{"compound": "Hg4Zn2Se3Te3", "space_group": "Pm", "system": "Bi substituting for Te (next to 4 Hg), 1 in 6", "method": "r²SCAN", "a [Å]": 7.553, "length of lattice vector b [Å]": 4.357, "c-axis lattice parameter [Å]": 10.95, "⟨dNN⟩ (dopant site, 4-fold coordination) [Å]": 2.806, "change in average atomic volume [%]": 0.130}
{"compound": "monoclinic MnPS₃ (manganese phosphorus trisulfide)", "space_group": "C2/m, No. 12", "method": "r²SCAN+rVV10", "a [Å]": 6.024, "length of lattice vector b [Å]": 10.44, "c-axis lattice parameter [Å]": 6.769, "expt.": "a = 6.08 Å (on the paper's own axes)"}
{"compound": "orthorhombic Nb₂NiSi₂", "space_group": "Immm, No. 71", "system": "vanadium-on-Nb substitution, 25% V-doped", "method": "r²SCAN", "a [Å]": 3.610, "length of lattice vector b [Å]": 5.007, "c-axis lattice parameter [Å]": 7.616, "⟨dNN⟩ (dopant site, 15-fold coordination) [Å]": 2.879, "change in average atomic volume [%]": -2.597}
{"compound": "chalcopyrite cadmium tin phosphide", "space_group": "I-42d, No. 122", "system": "Ni-on-Sn substitution (NiSn), 1 out of 8", "method": "r²SCAN", "a [Å]": 5.904, "c-axis lattice parameter [Å]": 11.34, "⟨dNN⟩ (dopant site, 4-fold coordination) [Å]": 2.196, "change in average atomic volume [%]": -3.203}
{"compound": "triclinic Zr₄Cd₂O", "space_group": "P-1, No. 2", "method": "r²SCAN", "a [Å]": 3.308, "length of lattice vector b [Å]": 6.169, "c-axis lattice parameter [Å]": 7.211, "crystallographic density Dx [g/cm^3]": 7.399, "average nearest-neighbor distance [Å]": 2.423, "average distance between each Cd atom and its closest neighbour [Å]": 2.743}
{"compound": "tetragonal BaCrO₄ (barium chromate)", "space_group": "I4₁/a, No. 88", "method": "HSE", "a [Å]": 5.343, "c-axis lattice parameter [Å]": 13.23}
{"compound": "tetragonal Cr₂NiB₂", "space_group": "P4/mbm, No. 127", "method": "r²SCAN", "a [Å]": 5.373, "c-axis lattice parameter [Å]": 2.976}
{"compound": "monoclinic Li₃BiO₄", "space_group": "P2/c, No. 13", "system": "F-on-O substitution (FO) (6-fold site), 6.25% F-doped", "method": "r²SCAN", "a [Å]": 5.227, "length of lattice vector b [Å]": 6.280, "c-axis lattice parameter [Å]": 5.323, "⟨dNN⟩ (dopant site, 6-fold coordination) [Å]": 2.221, "change in average atomic volume [%]": 1.803}